Calculated properties

| Crystal | Space group | System | Theory | Remark | Result | expt. |
|---|---|---|---|---|---|---|
| LiIrS2 | R-3m | - | TPSSh | - | computed bandgap 1.83 eV | - |
| Li2Cu | P4/mmm | - | optB86b-vdW | - | density of states within about 0.2 eV of the Fermi energy 0.357 states/eV per atom | - |
| Th2N2Se | P-3m1 | -1% uniaxial strain along [1-100] | DFT-HSE06 | - | computed bandgap 2.32 eV | - |
| ScNbO4 | Cmc21 | +0.8% biaxial strain in the (001) plane | DFT-PBEsol | - | elastic strain energy 1.397 meV/atom; mean biaxial stress (tension positive) 2.215 GPa | - |
| LuRhPt | Imma | - | MACE-MPA-0 (machine-learned potential) | - | bulk modulus 161 GPa | - |
| MgYCu4 | F-43m | - | MACE-MPA-0 (machine-learned potential) | - | average volume per atom 16.0 Å³/atom | - |
| Rh7Pt | Fm-3m | - | PET-OMAD-S (machine-learned potential) | - | average volume per atom 13.7 Å³/atom | - |
| InGaN2 | P-4m2 | - | B3PW91 | - | computed minimum direct band gap 1.698 eV | In0.5Ga0.5N (alloy, wurtzite, P63mc): band gap = 1.75 eV (film, 295 K, optical absorption) |
| ScBi2SbSe2Te4 | Pm | - | mBJ | - | computed bandgap 0.94 eV | - |
| SrCaIr4Ge4 | Cmmm | - | DFT-HSE06 | - | frequency of the lowest Γ-point optical mode (negative values denote imaginary frequencies) 81.31 cm^-1 | - |
| Mg5SSe4 | Immm | at 8 GPa | DFT-HSE06 | - | computed minimum direct band gap 2.914 eV | - |
| PdMgF6 | R-3 | on the lattice of PdZnF6 | DD-RSH-CAM | - | computed minimum direct band gap 7.805 eV | - |
| KAgF2 | P63/mmc | -3% biaxial strain in the (11-20) plane | r2SCAN+D3(BJ) | - | ε_s 6.8 | - |
| K2MoF5 | P4/mmm | - | DFT-r2SCAN | not the ground state; doubtful: two programs disagree under PBEsol | average volume per atom 18.8 Å³/atom | - |
| Sc2O2S | P-3m1 | - | DFT-PBEsol | - | C13 97.38 GPa; C33 245.1 GPa; C44 94.92 GPa; Poisson's ratio from the Hill-averaged bulk and shear moduli 0.277; longitudinal sound velocity v_l (polycrystalline) 8.097 km/s; polycrystalline transverse sound velocity 4.497 km/s | - |
| SrNiF6 | R-3m | at 12 GPa | HLE17 | - | computed bandgap 1.80 eV | - |
| Ta2TiWSi4 | Pmm2 | - | OFR2 | - | density of states within about 0.2 eV of the Fermi energy 0.426 states/eV per atom | - |
| LaCuAlSi2 | I4mm | on the lattice of LaPtAlSi2 | rVV10 | - | density of states within about 0.2 eV of the Fermi energy 0.280 states/eV per atom | - |
| MnSnS4 | P2/m | - | rVV10 | - | frequency of the lowest Γ-point optical mode (negative values denote imaginary frequencies) 94.52 cm^-1 | - |
| infinite-layer SrCuO2 | P4/mmm | +0.75% uniaxial strain along [100] | HSEsol | without LO-TO splitting | highest optical phonon frequency at Γ 547 cm^-1 | unstrained SrCuO2 (Cmcm): highest zone-centre phonon = 580 cm⁻¹ (single crystal, polarized far-infrared reflectivity fit) |
| CdZnSSe | P-6m2 | - | DFT-PBEsol | - | average volume per atom 19.2 Å³/atom | - |
| PdNi2Ga | P4/mmm | on the lattice of PdNi2Al | AM05+SOC | - | density of states within about 0.2 eV of the Fermi energy 0.969 states/eV per atom; largest on-site spin moment 0.322 μB; largest single-atom μ_orb (magnitude) 0.023 μB | - |
| ScRh2Ag | P4/mmm | - | DFT-PBEsol | - | orientationally averaged ρλ figure of merit 7.258 10⁻¹⁶ Ω m²; resistivity–mean free path product in the basal plane 6.441 10⁻¹⁶ Ω m²; bulk resistivity × MFP, c direction 9.727 10⁻¹⁶ Ω m²; Poisson's ratio from the Hill-averaged bulk and shear moduli 0.323; longitudinal sound velocity v_l (polycrystalline) 5.232 km/s; polycrystalline transverse sound velocity 2.675 km/s | - |
| YHfIn2 | P4/mmm | - | MS-B86bl | - | average volume per atom 23.9 Å³/atom | - |
| Ti2TaNbC4 | P2/m | - | PET-OMat-S (machine-learned potential) | - | formation energy per atom -0.78 eV per atom | - |
| ScZr2MgN | P4/mmm | +1.6% biaxial strain in the (001) plane | rSCAN | - | density of states within about 0.2 eV of the Fermi energy 0.462 states/eV per atom; elastic strain energy 7.696 meV/atom; mean biaxial stress (tension positive) 4.159 GPa | - |
| MoP2 | Cmc21 | +6.75% shear strain between [001] and [010] | DFT-r2SCAN | - | average nearest-neighbor distance 2.258 Å; shortest bond length from Mo to its first coordination sphere 2.453 Å; distance from Mo to its farthest first-shell neighbor 2.585 Å | - |
| CuPt-type InAlP2 | - | at 3 GPa | DFT-PBEsol | - | average volume per atom 22.0 Å³/atom | - |
| BTeF | P3m1 | - | SOGGA | doubtful | hole conductivity effective mass (directional harmonic mean) 0.261 mₑ | - |
| BiSbSe3 | Pmn21 | - | rVV10 | - | average volume per atom 29.3 Å³/atom | - |
| Cs2HgS2 | I4/mmm | - | BEEF-vdW | - | formation energy per atom -0.93 eV per atom | - |
| Rb2HgGeSe4 | I-42m | -1.5% biaxial strain in the (100) plane, other dimensions held | DFT-r2SCAN | - | average nearest-neighbor distance 2.686 Å; shortest bond length from Hg to its first coordination sphere 2.707 Å; distance from Hg to its farthest first-shell neighbor 2.707 Å | - |